Crystal; Space group; Case; Functional; Remark; Result; experiment
MgNi₂Zn₃; P6/mmm; -; HISS; -; incompressibility 105 GPa; -
Nb₃CoAl₃Ge₂; P6̄2m; -; DFT-r2SCAN; -; "density 6.872 g/cc; average distance from each atom to its closest neighbor 2.519 Å; a-axis length 6.631 Å; unit-cell edge length c 3.578 Å; average distance from the Ge site to its 9 nearest neighbors 2.661 Å"; -
ZrRuSe; F4̄3m; -; DFT-PBEsol; -; "electronic DOS in a window of about ±0.2 eV centered on the Fermi energy 0.126 states/eV per atom; Voigt–Reuss–Hill shear modulus 55.06 GPa; VRH-averaged elastic modulus E 148.0 GPa; elastic stiffness coefficient c11 227.1 GPa; elastic stiffness coefficient c12 124.2 GPa; elastic stiffness coefficient c44 57.61 GPa"; -
LaAg₂Al₃; P6/mmm; -; MACE-MPA-0 (machine-learned potential); -; "Voigt–Reuss–Hill shear modulus 43.68 GPa; VRH-averaged elastic modulus E 111.7 GPa; elastic stiffness coefficient c11 127.8 GPa; elastic stiffness coefficient c12 54.33 GPa; elastic stiffness coefficient c13 57.27 GPa; elastic stiffness coefficient c33 169.9 GPa"; -
Te; Fmmm; -; vdW-DF; -; calculated band-gap energy 0.00 eV; Te (P3121): band gap = 0.33 eV
Nb₂AsP; Imm2; -; HISS; -; electronic DOS in a window of about ±0.2 eV centered on the Fermi energy 0.104 states/eV per atom; -
ScSb; P6₃/mmc; -; DFT-HSE06; -; calculated band-gap energy 0.00 eV; -
YZn₃P₃; P6₃/mmc; -; DFT-PBEsol; -; ΔE_f -0.62 eV per atom; -
MgCd₂ZnO₄; R3m; +1.8% shear strain between [0001] and [11-20]; DFT-r2SCAN; without LO-TO splitting; highest phonon wavenumber at q = 0 (without LO–TO splitting) 612 cm⁻¹; -
Heusler FeCo₂Ge; Fm3̄m; +1.6% uniaxial strain along [111], other dimensions held; PBEsol+DMFT; -; calculated band-gap energy 0.00 eV; -
BaPdCuGa; R3m; -3% biaxial strain in the (0001) plane; DFT-HSE06; -; calculated band-gap energy 0.00 eV; -
LuPb; Cmcm; on the lattice of ScPb; HISS; -; minimum optical phonon frequency ω_min at the Γ point (imaginary modes negative) 39.99 cm⁻¹; -
La₂SeSCl₂; Pmn2₁; -; DFT-PBEsol; -; incompressibility 72 GPa; -
In₂AlP₂As; P3m1; -3% biaxial strain in the (0001) plane; TM; -; average volume per atom 23.4 A^3/atom; -
LiCu₂PSe₄; I4̄2m; -; DFT-r2SCAN; -; calculated band-gap energy 1.13 eV; -
MgSc2Hf; Cmmm; -; DFT-HSE06; -; electronic DOS in a window of about ±0.4 eV centered on the Fermi energy 0.722 states/eV per atom; -